Calculated properties

Calculations on trigonal ScLaO$_3$ (P3m1) with SevenNet-l3i5 (machine-learned potential) (remark: without LO-TO splitting) yield a highest Γ-point phonon frequency of 559 1/cm. With DFT (PBEsol), we obtain for AlN (+2.4% [0001] uniaxial strain, lateral dimensions fixed) (remark: without LO-TO splitting) a highest Γ-point phonon frequency of 692 1/cm. When AlN (F-43m) is measured, the highest zone-centre phonon is 646 cm⁻¹ (film, infrared spectroscopic ellipsometry). Calculations on LaY2LuO6 (P3m1) with SevenNet-0+D3(BJ) (machine-learned potential) (remark: without LO-TO splitting) yield a highest Γ-point phonon frequency of 542 1/cm. Calculations on CuPt-type Ga$_2$AsSb with PET-OMat-S (machine-learned potential) (remark: without LO-TO splitting) yield a highest Γ-point phonon frequency of 239 1/cm. With MACE-MPA-0 (machine-learned potential), we obtain for tetragonal SnZrBa$_2$O$_6$ (P4/mmm) (remark: without LO-TO splitting) a highest Γ-point phonon frequency of 687 1/cm. With DFT (PBEsol), we obtain for tetragonal NaCsSe (P4/nmm) (remark: without LO-TO splitting) a highest Γ-point phonon frequency of 190 1/cm. Calculations on trigonal AlCuTe$_2$ (P3m1) with SevenNet-0 (machine-learned potential) (remark: without LO-TO splitting) yield a highest Γ-point phonon frequency of 346 1/cm. With r2SCAN meta-GGA, we obtain for tetragonal NiCoSi$_4$ (P4/mmm) (remark: without LO-TO splitting) a highest Γ-point phonon frequency of 438 1/cm. With Tersoff (force field), we obtain for Si3Ge5 (P-43m) (-1% biaxial strain in the (001) plane) (remark: without LO-TO splitting) a highest Γ-point phonon frequency of 448 1/cm. With DFT (PBEsol), we obtain for tetragonal PbLiN (P4$_2$/mmc) (remark: without LO-TO splitting) a highest Γ-point phonon frequency of 752 1/cm. With DFT (PBE), we obtain for cuprite (Cu$_2$O) (uniaxial [001] strain of -1.5%) (remark: without LO-TO splitting) a highest Γ-point phonon frequency of 622 1/cm. As measured, unstrained Cu2O (cuprite, Pn-3m) has a highest zone-centre phonon of 605 cm⁻¹ (single crystal, infrared reflectance with Kramers-Kronig transformation). Calculations on Sn3SeTe2 (P-3m1) (-2.25% biaxial strain in the (0001) plane, other dimensions held) with DFT (PBEsol) (remark: without LO-TO splitting) yield a highest Γ-point phonon frequency of 152 1/cm. With MACE-MPA-0 (machine-learned potential), we obtain for CdHgSTe (R3m) (remark: without LO-TO splitting) a highest Γ-point phonon frequency of 222 1/cm. Calculations on a sheet of WMoS$_4$ (both in-plane lattice constants changed by +6%) with GFN1-xTB (tight binding) (remark: without LO-TO splitting) yield a highest Γ-point phonon frequency of 391 1/cm. Calculations on CdI2-type MgBr$_2$ (P$\bar{3}$m1) with PBE+D3(BJ) (remark: without LO-TO splitting) yield a highest Γ-point phonon frequency of 304 1/cm. With PET-OMat-S (machine-learned potential), we obtain for monoclinic CdSn$_2$SeTe$_2$ (P2$_1$/m) (remark: without LO-TO splitting) a highest Γ-point phonon frequency of 138 1/cm. With vdW-DF-C09, we obtain for trigonal Te (P3$_1$21) (at 6 GPa) (remark: without LO-TO splitting) a highest Γ-point phonon frequency of 136 1/cm. As measured, Te (P3221) at ambient pressure has a highest zone-centre phonon of 142 cm⁻¹ (Raman). With PET-OMat-S (machine-learned potential), we obtain for hexagonal Nb$_2$TaP$_3$ (P$\bar{6}$m2) (remark: without LO-TO splitting) a highest Γ-point phonon frequency of 394 1/cm. With DFT (PBEsol), we obtain for rhombohedral ZnGeN$_2$ (R3m) (uniaxial [0001] strain of +1%) (remark: without LO-TO splitting) a highest Γ-point phonon frequency of 760 1/cm. Experimentally, unstrained ZnGeN2 (Pna21) has a highest zone-centre phonon of 785.9 cm⁻¹ (single crystal, polarized micro-Raman). Calculations on GeO2 (Pa-3) with DFT (PBEsol) (remark: without LO-TO splitting) yield a highest Γ-point phonon frequency of 685 1/cm. When GeO2 (rutile, P42/mnm) is measured, the highest zone-centre phonon is 870 cm⁻¹ (single crystal, nonpolarized backscattering Raman). With DFT-LDA, we obtain for cubic ZrHfBa$_2$O$_6$ (Fm$\bar{3}$m) (remark: without LO-TO splitting) a highest Γ-point phonon frequency of 825 1/cm. With DFT (PBE), we obtain for Al2AsSb (R3m) (remark: without LO-TO splitting) a highest Γ-point phonon frequency of 346 1/cm. With GFN1-xTB (tight binding), we obtain for hexagonal close-packed Pd (strained +4.5% in shear between [1$\bar{1}$00] and [0001]) (remark: without LO-TO splitting) a highest Γ-point phonon frequency of 183 1/cm. Calculations on CdHgSSe (P3m1) with PET-OMAD-S (machine-learned potential) (remark: without LO-TO splitting) yield a highest Γ-point phonon frequency of 272 1/cm. With PET-OMAD-S (machine-learned potential), we obtain for trigonal Al$_2$PAs (P3m1) (remark: without LO-TO splitting) a highest Γ-point phonon frequency of 409 1/cm. With SevenNet-0 (machine-learned potential), we obtain for tetragonal BiAsO$_4$ (I$\bar{4}$) (remark: without LO-TO splitting) a highest Γ-point phonon frequency of 777 1/cm. Calculations on tetragonal TiAl$_2$SrO$_6$ (P4/mmm) with MACE-MPA-0 (machine-learned potential) (remark: without LO-TO splitting) yield a highest Γ-point phonon frequency of 875 1/cm. With PET-OMat-S+D3(BJ) (machine-learned potential), we obtain for WMoSi4 (P2) (remark: without LO-TO splitting) a highest Γ-point phonon frequency of 447 1/cm. Calculations on trigonal GaIn$_5$Sb$_6$ (P3m1) with PET-OMat-S (machine-learned potential) (remark: without LO-TO splitting) yield a highest Γ-point phonon frequency of 187 1/cm. With PET-OMat-S (machine-learned potential), we obtain for orthorhombic TiVO$_4$ (Cmmm) (remark: without LO-TO splitting) a highest Γ-point phonon frequency of 764 1/cm. With WC, we obtain for hexagonal CdTe (remark: without LO-TO splitting) a highest Γ-point phonon frequency of 156 1/cm. As measured, CdTe (F-43m) has a highest zone-centre phonon of 141 cm⁻¹ (Raman scattering). With CHGNet 0.3.0 (machine-learned potential), we obtain for cubic HfCoLa$_2$O$_6$ (Fm$\bar{3}$m) (remark: not the ground state; without LO-TO splitting) a highest Γ-point phonon frequency of 793 1/cm.